Simulation summary

- Ba<sub>2</sub>Mg<sub>3</sub>Ge in R-3m: SevenNet-0 (machine-learned potential) (remark: without LO-TO splitting) highest zone-center phonon 176 cm⁻¹
- rocksalt lead selenide in Fm-3m, +2.4% biaxial strain in the (110) plane: HSE06 hybrid DFT volume 30.3 Å³ per atom; vs measured: unstrained PbSe (Fm-3m): volume 28.45 Å³/atom (120 K, diffraction)
- Pb<sub>2</sub>Fe<sub>2</sub>OS<sub>2</sub>F<sub>2</sub> in I4/mmm, at 4 GPa: HISS magnetic moment 0.89 μB per atom
- MgHgS<sub>2</sub> in R3m, at 2 GPa: PBEsol0 calculated smallest direct gap 2.357 eV
- TiHfMoC<sub>3</sub> in Imm2: PET-OMAD-S (machine-learned potential) lowest optical phonon at the zone centre (negative if imaginary) 145.6 cm⁻¹
- TiNb3Cu2Al6 in R3m: PET-OMat-S (machine-learned potential) bulk modulus 137 GPa
- NbNiPd in I4mm: HSE06 hybrid DFT bulk modulus 214 GPa
- SrBa<sub>3</sub>S<sub>4</sub> in P4/mmm: r2SCAN meta-GGA density 4.092 g/cm³, mean distance to the nearest neighbour 3.112 Å, lattice constant a 4.485 Å, lattice constant c 12.66 Å, mean distance from the Ba site to its 6 nearest neighbours 3.180 Å
- Ca3Te2Se in Immm: SevenNet-l3i5 (machine-learned potential) (remark: without LO-TO splitting) highest zone-center phonon 174 cm⁻¹
- cubic strontium titanate, +3.38% shear strain between [110] and [001]: HSE06 hybrid DFT calculated band gap 3.22 eV; vs measured: unstrained SrTiO3 (Pm-3m): band gap 3.2 eV (powder, photoelectrochemical photocurrent spectrum)
- MgV<sub>2</sub>Se<sub>4</sub> in C2/m: SevenNet-l3i5 (machine-learned potential) shear modulus (Hill average) 31.06 GPa, Young's modulus (Hill average) 78.08 GPa, Poisson's ratio (Hill average) 0.257, longitudinal speed of sound in a polycrystal 4.193 km/s, transverse speed of sound in a polycrystal 2.398 km/s, elastic Debye temperature 295.2 K
- Zr2CS MAX phase in P63/mmc, +1.5% biaxial strain in the (10-10) plane: r2SCAN meta-GGA electron-phonon coupling constant λ 0.161, electrons' mean free path at 300 K 18.34 nm